Computed values

Cs3Nb2AsSe11 in Cc; MS2; cell length a 15.338 Å; b-axis lattice constant 14.209 Å; lattice parameter c 10.318 Å; angle β between lattice vectors a and c 96.95 degrees
BaIn2O4 in P2_1/c, at the r2SCAN geometry; G₀W₀@PBE; computed direct band gap 2.80 eV; vs experiment: band gap = 2.8 eV (monoclinic, powder, diffuse reflectance)
Ni3S4 (trinickel tetrasulfide) in Fd-3m; PBE; Ni spin magnetic moment m_s 0.00 Bohr magnetons
cubic niobium-tin; optB88-vdW; polycrystalline shear modulus G 27.9 GPa; aggregate Young's modulus 79.4 GPa; polycrystalline Poisson's ratio ν 0.420; single-crystal elastic constant C11 219 GPa; single-crystal elastic constant C12 140 GPa; single-crystal elastic constant C13 140 GPa; vs experiment: Young's modulus = 130 GPa (A15, polycrystal, 300 K, reacted layer, about 1-2 at.% Cu, slightly Sn-poor, vibrating reed), C11 = 253.8 GPa (single crystal, 300 K, ultrasonic velocity), C12 = 112.4 GPa (single crystal, 300 K, 24.5 at.% Sn, ultrasonic)
blue vitriol (CuSO4·5H2O); HSE06+D3; net magnetic moment μ 0.0 μ_B/atom
Pd3P2S8 (palladium thiophosphate) in P-3m1, structure from r2SCAN with the rVV10 vdW correction; evGW0; computed E_gap 2.8 eV; vs experiment: optical gap = 2.2 eV (trigonal, approximate)
rock-salt cesium fluoride; r2SCAN0; cell length a 5.985 Å; vs experiment: a = 6.01 Å (cF8)
La5Si3 in I4/mcm; HSE06; cell volume per atom 28 Å³/atom; vs experiment: volume = 28.05 Å³/atom (diffraction)